Simulation summary

| Compound | Symmetry | System | Theory | Volume [A^3/atom] | measured |
|---|---|---|---|---|---|
| α-PbCsBr₃ | - | -0.8% strain applied along the [111] axis | MACE-MPA-0 (machine-learned potential) | 43.4 | unstrained PbCsBr3 (Pm-3m): volume 40.45 Å³/atom (diffraction) |
| trigonal Cd₂SSe | P3m1 | - | GGA-PBE | 28.4 | - |
| MgCd4Te5 | Imm2 | - | MACE-MPA-0 (machine-learned potential) | 36.4 | - |
| Zn3SSeTe | P3m1 | - | r²SCAN | 19.4 | - |